{"formula": "BaPdAs2", "sg": "Cmcm", "xc": "optB88-vdW", "computed E_gap [eV]": 0.00}
{"formula": "orthorhombic MgBeO2", "sg": "Pmc2_1", "xc": "mBEEF", "computed E_gap [eV]": 5.63}
{"formula": "chalcopyrite CdGeAs2", "sg": "I-42d", "case": "-3% uniaxial strain along [110]", "xc": "B1WC", "computed E_gap [eV]": 0.55, "observed": "unstrained CdGeAs2 (chalcopyrite, I-42d): band gap 0.55 eV"}
{"formula": "tetragonal AgCuZn2", "sg": "P4/mmm", "xc": "HLE17", "computed E_gap [eV]": 0.00}
{"formula": "AlN", "sg": "F-43m", "xc": "sX-LDA", "computed E_gap [eV]": 4.31, "observed": "band gap 5.34 eV (zincblende)"}
{"formula": "orthorhombic FeVO4", "sg": "F222", "xc": "DFT (r2SCAN)", "computed E_gap [eV]": 0.00, "observed": "FeVO4 (P-1): optical gap 2.1 eV"}
{"formula": "3R-MoTe2", "xc": "GW (G0W0 from HSE06)", "computed E_gap [eV]": 1.18, "observed": "MoTe2 (2H, P63/mmc): band gap 1.0 eV"}
{"formula": "tetragonal Fe2As", "sg": "P4/nmm", "xc": "PBEsol+DMFT", "computed E_gap [eV]": 0.00, "observed": "band gap 0 eV (metallic, no gap)"}
{"formula": "tetragonal WPt3", "sg": "P4/mmm", "xc": "AM05", "computed E_gap [eV]": 0.00}
{"formula": "orthorhombic Ta2NbAsP2", "sg": "Amm2", "case": "uniaxially strained by -1% along [001]", "xc": "hybrid DFT (HSE06)", "computed E_gap [eV]": 0.00}
{"formula": "tetragonal CaCuAl", "sg": "I4/mmm", "xc": "DFT (LDA)", "computed E_gap [eV]": 0.00}
{"formula": "Na3GaP2O8", "sg": "C2/m", "case": "on the lattice of Na3InP2O8", "xc": "hybrid DFT (HSE06)", "computed E_gap [eV]": 5.44}
{"formula": "monoclinic CaAsH", "sg": "P2_1/m", "xc": "QSGW", "computed E_gap [eV]": 1.74}
{"formula": "tetragonal Cd3ZnTe4", "sg": "I-42m", "xc": "DFT (r2SCAN)", "computed E_gap [eV]": 1.27}
{"formula": "kesterite-type Cu2ZnSnSe4", "case": "biaxially strained by -0.5% in the (100) plane", "xc": "PBEsol+D3(BJ)", "computed E_gap [eV]": 0.00, "observed": "unstrained Cu2ZnSnSe4 (kesterite, I-4): band gap 1.0 eV (approximate value)"}
{"formula": "KSnAlF6", "sg": "P1", "xc": "DFT (PBEsol)", "computed E_gap [eV]": 4.61}